Simulation summary

When ordered CaS0.5Se0.5 in No. 166 ((0001)-plane biaxial strain: -0.75%) is calculated with HSE06, the computed smallest direct gap is 3.947 eV.
When Ag4Cl3Br in I-42m is calculated with r2SCAN-L, the computed smallest direct gap is 1.433 eV.
We ran DD-RSH-CAM on Cs5K3S2Se2 in No. 8 (-1.2% axial strain in the [100] direction) and found that its computed smallest direct gap is 4.092 eV.
We ran LDA on Al3InS6 in Cm (+2% biaxial strain in the (001) plane) and found that its computed smallest direct gap is 2.279 eV.
We ran CAM-B3LYP+SOC on KAg2PSe4 in I-42m and found that its computed smallest direct gap is 4.926 eV.
We ran mBEEF on LiTaOsGe in No. 216 (using the LiTaOsSi cell parameters) and found that its computed smallest direct gap is 1.827 eV.
When RbHS in No. 63 is calculated with PBEsol, the computed smallest direct gap is 2.939 eV.
We ran PBEsol+D3 on Ba3Sb2O8 in No. 166 ((0001)-plane biaxial strain: +2.4%) and found that its computed smallest direct gap is 2.678 eV.
When CdZnSSe in R3m is calculated with ωB97X, the computed smallest direct gap is 6.547 eV. Measurements on Cd0.5Zn0.5S0.5Se0.5 (wurtzite, P63mc) find a band gap of 2.43 eV (film, 300 K, optical transmission).
When RbKS in F-43m is calculated with HSE06, the computed smallest direct gap is 3.481 eV.
When CAsO3 in No. 166 is calculated with HSE06+D3, the computed smallest direct gap is 2.334 eV.
When LiCu2AsS4 in No. 121 is calculated with PBEsol, the computed smallest direct gap is 0.546 eV.
We ran AM05 on AlN in No. 216 (+2.25% shear deformation between [110] and [001]) and found that its computed smallest direct gap is 4.026 eV. In experiments on AlN (F-43m), the smallest direct gap is 5.93 eV (film, spectroscopic ellipsometry).
We ran HSE06 on LiK2AlCl6 in Fm-3m and found that its computed smallest direct gap is 5.553 eV.
We ran HSE06 on Ba4RhAsBrCl in No. 10 (+2% axial strain in the [010] direction) and found that its computed smallest direct gap is 1.481 eV.
We ran HSE06 on Mg2Cd3Se2Te3 in No. 44 (pressure: 8 GPa) and found that its computed smallest direct gap is 2.340 eV.